Comparing methods with experiment: volume

GaBr3 (P21/c)
- calculated, PBE0: 42.74 Å³/atom
- calculated, r2SCAN meta-GGA: 34.89 Å³/atom
- calculated, SCAN: 33.84 Å³/atom
- calculated, HSE06 hybrid DFT: 42.52 Å³/atom
- calculated, DFT (PBE): 44.13 Å³/atom
- calculated, HSEsol: 34.89 Å³/atom
- calculated, DFT-LDA: 28.9 Å³/atom
- calculated, optB88-vdW: 32.08 Å³/atom
- lab: 32.76 Å³/atom (diffraction)

(C6H8ON5)(NO3) (P-1)
- calculated, r²SCAN+rVV10: 8.81 Å³/atom
- lab: 9.16 Å³/atom (150 K, diffraction)

Cs2SeCl6 (Fm-3m)
- calculated, HSE06 hybrid DFT: 32.75 Å³/atom
- calculated, r2SCAN meta-GGA: 31.24 Å³/atom
- calculated, DFT-LDA: 26.04 Å³/atom
- calculated, DFT (PBEsol): 29.9 Å³/atom
- calculated, DFT (PBE): 33.66 Å³/atom
- calculated, r²SCAN+rVV10: 29.52 Å³/atom
- calculated, PET-OMat-S (machine-learned potential): 33.63 Å³/atom
- lab: 30.00 Å³/atom (diffraction)

Heusler Fe2TiSn (Fm-3m)
- calculated, DFT-LDA: 12.9 Å³/atom
- calculated, DFT (PBEsol): 13.23 Å³/atom
- calculated, mBEEF: 13.35 Å³/atom
- calculated, SevenNet-0 (machine-learned potential): 13.76 Å³/atom
- calculated, HSE06 hybrid DFT: 13.26 Å³/atom
- calculated, DFT (PBE): 13.76 Å³/atom
- calculated, r2SCAN meta-GGA: 13.47 Å³/atom
- calculated, MACE-MPA-0 (machine-learned potential): 13.76 Å³/atom
- lab: 14.01 Å³/atom (diffraction)
- lab: 13.96 Å³/atom (diffraction)